GaN<sub>3</sub>Sc<sub>2</sub> [P-3m1], -0.5% biaxial strain in the (0001) plane / GW (G0W0 from PBE) / calculated band-gap energy 1.74 eV
NaNbO<sub>6</sub>Sb<sub>2</sub> [P4mm] / PBE+D3(BJ) / unit-cell parameter a 3.857 angstrom / c lattice constant 9.685 angstrom / mass density 5.249 g/cm³ / average nearest-neighbour interatomic distance 2.081 angstrom
Na<sub>4</sub>O<sub>8</sub>SSe [F222], -3.6% uniaxial strain along [100] / r2SCAN / unit-cell parameter a 5.768 angstrom / b 10.05 angstrom / c lattice constant 12.51 angstrom / mass density 3.030 g/cm³ / average nearest-neighbour interatomic distance 1.778 angstrom / shortest Na nearest-neighbour distance 2.293 angstrom
AgO<sub>2</sub>Sc [P3m1] / PBEsol / calculated band-gap energy 0.57 eV [experiment: AgO2Sc (R-3m): optical gap = 3.8 eV (powder, diffuse reflectance)]
FeMnPt<sub>6</sub> [P4/mmm] / PET-OMat-S (machine-learned potential) (remark: without LO-TO splitting) / highest-frequency Γ mode without LO–TO splitting 199 cm-1
InSe, sheet / PBE (remark: without LO-TO splitting) / highest-frequency Γ mode without LO–TO splitting 216 cm-1
As<sub>3</sub>Cd<sub>2</sub>K<sub>5</sub> [I4/mmm] / PET-OMat-S (machine-learned potential) / volume 31.5 Å³/atom
MoN<sub>2</sub>W [Pmm2], -3.6% uniaxial strain along [001] / MACE-MPA-0 (machine-learned potential) / volume 9.7 Å³/atom
B2 RuTa [Pm-3m] / PBE / mass density 14.64 g/cm³ / average nearest-neighbour interatomic distance 2.749 angstrom / unit-cell parameter a 3.174 angstrom / ⟨d⟩ from the Ta site to its 8 NNs 2.749 angstrom [experiment: a = 3.187 Å (diffraction); RuTa (L1_0, P4/mmm): density = 14.83 g/cm³]
C<sub>2</sub>SiTi [P3m1] / GW (G0W0 from PBE) / calculated minimum vertical band gap 1.764 eV
CoFe<sub>2</sub>Ni<sub>2</sub>Pt<sub>3</sub> [Pmm2], +1.5% biaxial strain in the (001) plane, other dimensions held / PBEsol / average nearest-neighbour interatomic distance 2.603 angstrom / shortest Pt nearest-neighbour distance 2.589 angstrom / longest Pt bond length in the first coordination shell 2.665 angstrom
GeIrPtSi [Pmn2<sub>1</sub>] / PBEsol / E<sub>f</sub> -0.61 eV per atom
Si<sub>4</sub>TiZr<sub>3</sub> [Pm] / r2SCAN / near-Fermi-level density of states (DOS, window half-width ≈ 0.2 eV) 0.263 states/eV per atom
W3AlC2 [P63/mmc] / LDA / near-Fermi-level density of states (DOS, window half-width ≈ 0.4 eV) 0.653 states/eV per atom
IrMoO<sub>5</sub> [Amm2], -0.8% biaxial strain in the (001) plane / PBEsol / near-Fermi-level density of states (DOS, window half-width ≈ 0.2 eV) 0.260 states/eV per atom / strain energy 3.375 meV per atom / mean in-plane stress (negative in compression) -4.854 GPa
Al<sub>2</sub>CoNi [P4/mmm] / PBEsol / mass density 6.196 g/cm³ / average nearest-neighbour interatomic distance 2.457 angstrom / unit-cell parameter a 2.822 angstrom / c lattice constant 5.776 angstrom / ⟨d⟩ from the Ni site to its 8 NNs 2.476 angstrom
AlGa<sub>4</sub>In<sub>2</sub>S<sub>12</sub>Sc [P1] / r2SCAN / calculated minimum vertical band gap 1.343 eV
AlGa<sub>5</sub>N<sub>6</sub> [P3m1] / PBE / m<sub>e</sub>* 0.17 m_0
Ge3C [P63mc] / PBEsol (remark: without LO-TO splitting) / highest-frequency Γ mode without LO–TO splitting 621 cm-1
Ga<sub>2</sub>Li [P6/mmm] / PBEsol (remark: doubtful) / average nearest-neighbour interatomic distance 2.652 angstrom / unit-cell parameter a 4.339 angstrom
4H-Ge [P63/mmc], +0.75% biaxial strain in the (10-10) plane / Tersoff (force field) / strain energy 1.364 meV per atom / mean in-plane stress (negative in compression) 1.278 GPa
C15 Fe<sub>2</sub>Y [Fd-3m], -1.5% biaxial strain in the (111) plane / PBE / near-Fermi-level density of states (DOS, window half-width ≈ 0.2 eV) 1.025 states/eV per atom / spin polarization near the Fermi level -3.76 % / largest local magnetic moment (spin contribution) 1.895 Bohr magnetons / strain energy 3.856 meV per atom / mean in-plane stress (negative in compression) -2.711 GPa [experiment: unstrained Fe2Y (cubic, Fd-3m): ordered moment = 1.77 μB (for Fe, from net magnetization and neutron Y moment)]
PPbSbZn [Pmm2] / PBEsol / near-Fermi-level density of states (DOS, window half-width ≈ 0.2 eV) 0.161 states/eV per atom / avg. Fermi velocity v<sub>F</sub> 4.629 10⁵ m/s
As<sub>2</sub>B<sub>3</sub>GaN<sub>2</sub> [P3m1] / rev-vdW-DF2 / E<sub>f</sub> 0.44 eV per atom